Computed values

- Y2Sc4AlInN8 (P-1): PBE volume 12.2 Å³/atom
- wurtzite HgSe (P6_3mc): PET-OMAD-S (machine-learned potential) volume 28.8 Å³/atom; vs experiment: HgSe (F-43m): volume 28.07 Å³/atom (diffraction)
- V2WO8 (P2): r2SCAN volume 12.8 Å³/atom
- Cd2Zn2TeSe3 (R3m): MACE-MPA-0+D3(BJ) (machine-learned potential) volume 27.2 Å³/atom
- alpha-MoTe2: LDA volume 24.1 Å³/atom; vs experiment: volume 24.96 Å³/atom (diffraction)
- B20 NiSi: PET-OMat-S (machine-learned potential) volume 11.4 Å³/atom; vs experiment: NiSi (Pnma): volume 12.10 Å³/atom (diffraction)
- Cs4Sn3PbCl12 (Im-3m): PBEsol volume 34.0 Å³/atom
- KRb3Ta4O12 (Cm): PBEsol volume 16.3 Å³/atom
- MoW3O12 (Im-3m): CHGNet 0.3.0 (machine-learned potential) volume 14.4 Å³/atom
- InGaSb2 (P3m1): LDA volume 31.0 Å³/atom
- Pt4NiPdSi3 (Pm): AM05 volume 13.6 Å³/atom
- LaPtSb (F-43m): MACE-MPA-0+D3(BJ) (machine-learned potential) volume 25.6 Å³/atom